Crystal & Symmetry & Case & Theory & Remark & Volume [Å³/atom] & observed \\
\hline
K$_2$YRuO$_6$ & Fm$\bar{3}$m & - & PET-OMAD-S (machine-learned potential) & - & 14 & - \\
RbSrCO3F & P-6m2 & +2% biaxial strain in the (10-10) plane & MS0 & - & 17 & unstrained RbSrCO3F (P-6m2): volume 16.65 Å³/atom (293 K, diffraction) \\
Sc$_3$Si$_5$ & P$\bar{6}$2m & - & HSE06 & - & 17 & - \\
MgPb$_2$SnTe$_4$ & C2/m & - & PET-OMat-S (machine-learned potential) & - & 33 & - \\
CaSnS$_2$ & P4/mmm & - & r²SCAN & - & 24 & - \\
MnZn3Te4 & P-42m & +0.8% biaxial strain in the (110) plane & PET-OMat-S+D3(BJ) (machine-learned potential) & - & 29 & - \\
CdHg$_2$In$_3$Sb$_3$S$_3$ & Cm & - & HSE06 & doubtful: this method may have relaxed the cell to another structure than the given one & 31 & - \\
ScAsS$_3$ & R3c & - & LDA & - & 21 & - \\
BeZnTe$_2$ & P3m1 & - & optPBE-vdW & - & 26 & - \\
Sc$_2$Co$_5$IrB$_4$ & Cmmm & - & PET-OMat-S (machine-learned potential) & - & 11 & - \\
ordered TiS$_{0.5}$Se$_{1.5}$ & Pm & uniaxial strain ε = +1.5% along [100] & BEEF-vdW & - & 23 & - \\
Zr$_2$GaSi$_2$ & C2/c & - & r²SCAN & - & 17 & - \\
cesium nitrite (CsNO$_2$) & Imm2 & - & HSE06 & - & 26 & - \\
ordered Ta$_{0.5}$Nb$_{0.5}$PtPd$_4$ & C2/m & uniaxial strain ε = +1.5% along [100] & PBEsol & - & 15 & - \\
HgGaSeI & P3m1 & - & PET-MAD-S 1.6+D3(BJ) (machine-learned potential) & - & 29 & - \\
V2GaC & P63/mmc & +1.2% uniaxial strain along [11-20] & r²SCAN & - & 12 & - \\